CaUMo4O16 (P2/c): calculated and measured properties

Volume
- expt.: 14.25 Å³/atom (diffraction)
- calculated, DFT-r2SCAN: 14.32 Å³/atom